Ta2MoSi2C5 [P3m1]; DFT-PBEsol; average volume per atom 12.2 Å³ per atom
PbTi$_{3}$O$_{7}$ [#11], under uniaxial strain of +3% in the [010] direction; DFT-r2SCAN; average volume per atom 12.3 Å³ per atom
A15 Mo$_{3}$Pt [#223], +1% biaxial strain parallel to (001); DFT-r2SCAN; average volume per atom 15.7 Å³ per atom [experimental value: unstrained Mo3Pt (Pm-3n): volume 15.50 Å³/atom (diffraction)]
YIr$_{2}$In [#194], under uniaxial strain of +4.5% in the [1$\bar{1}$00] direction; PET-MAD-S 1.6 (machine-learned potential); average volume per atom 19.8 Å³ per atom
UPdAs$_{2}$ [#129]; DFT-r2SCAN (remark: doubtful); average volume per atom 19.3 Å³ per atom
Cd$_{2}$HgZnSe$_{4}$ [#44]; DFT-PBEsol; average volume per atom 26.9 Å³ per atom
NaCrSe$_{2}$ [#164], pressure: 1.5 GPa; MACE-MPA-0 (machine-learned potential); average volume per atom 20.7 Å³ per atom [experimental value: NaCrSe2 (R-3m) at ambient pressure: volume 20.50 Å³/atom (300 K, diffraction)]
W$_{4}$BC [#13], +1.5% biaxial strain parallel to (100); DFT-PBEsol; average volume per atom 12.8 Å³ per atom
CaBeZn$_{2}$S$_{4}$ [#121]; DFT-PBEsol; average volume per atom 19.7 Å³ per atom
HfPdNiAl [#216]; DFT-PBEsol; average volume per atom 14.9 Å³ per atom
Zr5Ti3Co2Ag6 [I4mm], at 5 GPa; PET-OMat-S (machine-learned potential); average volume per atom 17.2 Å³ per atom
YGeNO2 [Imma]; TM; average volume per atom 10.8 Å³ per atom
Cd8Al [I4/mmm]; PET-OMat-S (machine-learned potential); average volume per atom 22.3 Å³ per atom
CoCu [Pm-3m]; DFT-r2SCAN; average volume per atom 11.1 Å³ per atom
Ag$_{8}$Ni [#139], +3% biaxial strain parallel to (001); DFT-PBEsol; average volume per atom 16.1 Å³ per atom
Pb$_{5}$S$_{2}$Te$_{3}$ [#166]; PET-OMAD-S (machine-learned potential); average volume per atom 30.2 Å³ per atom
TiCoCu [#107], pressure: 7.5 GPa; DFT-r2SCAN; average volume per atom 12.2 Å³ per atom
Mn$_{2}$Zr$_{2}$CSi$_{2}$ [#139]; SevenNet-l3i5 (machine-learned potential); average volume per atom 14.3 Å³ per atom
Ga5AlB2N8 [P3m1], at 12 GPa; DFT-PBEsol; average volume per atom 9.4 Å³ per atom
CaMg2MnSe4 [Fmmm]; DFT-PBEsol (remark: doubtful: it relaxed to a cell whose proportions differ from the given one's by over 8%); average volume per atom 21.3 Å³ per atom
ZrTa$_{2}$SiC$_{4}$ [#160]; optPBE-vdW; average volume per atom 11.2 Å³ per atom
Ge2Si11C [Imm2]; DFT-r2SCAN; average volume per atom 18.8 Å³ per atom
Fe$_{5}$PdNi$_{6}$ [#65]; EAM (force field); average volume per atom 11.6 Å³ per atom
Mg$_{2}$Zn$_{3}$S$_{5}$ [#119]; DFT-PBEsol; average volume per atom 20.5 Å³ per atom
inverse Heusler Mn2CoAl [F-43m]; MACE-MPA-0 (machine-learned potential); average volume per atom 11.7 Å³ per atom
C$_{4}$H$_{12}$Br$_{6}$O$_{4}$Ta$_{2}$ [#2], pressure: 0.5 GPa; r²SCAN+D3(BJ)-ATM+SOC; average volume per atom 14.2 Å³ per atom [experimental value: C4H12Br6O4Ta2 (P-1) at ambient pressure: volume 14.38 Å³/atom (100 K, diffraction)]
TiSnPt$_{2}$S$_{8}$ [#12], under uniaxial strain of -0.8% in the [001] direction; DFT-PBEsol; average volume per atom 20.3 Å³ per atom
Ag$_{3}$CuSe$_{2}$ [#155]; DFT (LDA); average volume per atom 19.5 Å³ per atom
C$_{16}$H$_{6}$Cl$_{2}$N$_{4}$ [#14], pressure: 3 GPa; rVV10; average volume per atom 9.8 Å³ per atom [experimental value: C16H6Cl2N4 (P21/c) at ambient pressure: volume 11.69 Å³/atom (296 K, diffraction)]
KLiSn$_{4}$Cl$_{10}$ [#97]; DFT-r2SCAN; average volume per atom 26.9 Å³ per atom
BaCaIrZn6 [P3m1]; PET-OMat-S (machine-learned potential) (remark: doubtful: it relaxed to a cell whose proportions differ from the given one's by over 8%); average volume per atom 20.6 Å³ per atom
tungsten phosphide [#194]; DFT-PBEsol; average volume per atom 14.2 Å³ per atom [experimental value: WP (Pnma): volume 14.39 Å³/atom (diffraction)]